First-principles data

EV93 run on Mg2PN3 (Cmc21), Au substituting for P, 16.7% Au finished: calculated maximum bandgap in the neighbourhood of the Fermi energy = 2.717 eV, calculated HOMO-LUMO energy gap ΔEHL = 0.082 eV; vs experiment: undoped Mg2PN3 (Cmc21): band gap 5.0 eV (powder, diffuse reflectance)
DD-r²SCANH run on rhombohedral ScInO₃ (scandium indium oxide) (R3) finished: calculated maximum bandgap in the neighbourhood of the Fermi energy = 5.698 eV, calculated HOMO-LUMO energy gap ΔEHL = 5.698 eV
hybrid DFT (HSE06) run on CdZn3Se2Te2 (Amm2), Al substituting for Zn (site 1 of 2), 8.33% Al finished: calculated maximum bandgap in the neighbourhood of the Fermi energy = 1.352 eV, calculated HOMO-LUMO energy gap ΔEHL = 0.000 eV
DD-r²SCANH+SOC run on orthorhombic Mg₃ZnSn₂O₈ (magnesium zinc tin oxide) (Imm2) finished: calculated maximum bandgap in the neighbourhood of the Fermi energy = 5.764 eV, calculated HOMO-LUMO energy gap ΔEHL = 5.764 eV
HISS run on zinc-blende InP (F-43m), Er substituting for In, 1 in 16 (remark: doubtful) finished: calculated maximum bandgap in the neighbourhood of the Fermi energy = 2.036 eV; vs experiment: undoped InP (F-43m): band gap 1.35 eV (300 K)
hybrid DFT (HSE06) run on CdZn2O3 (Pm), Fe substituting for Zn (site 2 of 4), 1 in 8 (remark: doubtful: the moment doesn't fit the electron count, so bands are partly filled on this k-mesh) finished: calculated maximum bandgap in the neighbourhood of the Fermi energy = 1.315 eV, calculated HOMO-LUMO energy gap ΔEHL = 0.000 eV, M_tot per cell = 4.25 Bohr magnetons, largest local magnetic moment (spin contribution) = 3.753 Bohr magnetons
hybrid DFT (HSE06) run on orthorhombic CaSiN₂ (Pna2₁), P replacing N (site 1 of 2), on 1 of 16 sublattice sites finished: calculated maximum bandgap in the neighbourhood of the Fermi energy = 4.536 eV, calculated HOMO-LUMO energy gap ΔEHL = 4.536 eV; vs experiment: undoped CaSiN2 (orthorhombic, Pbca): optical gap 4.16 eV (powder, diffuse reflection spectrum)
hybrid DFT (HSE06) run on InAl5N4As2 (R3), B substituting for Al (site 2 of 3), 1 in 10 finished: calculated maximum bandgap in the neighbourhood of the Fermi energy = 1.141 eV, calculated HOMO-LUMO energy gap ΔEHL = 1.141 eV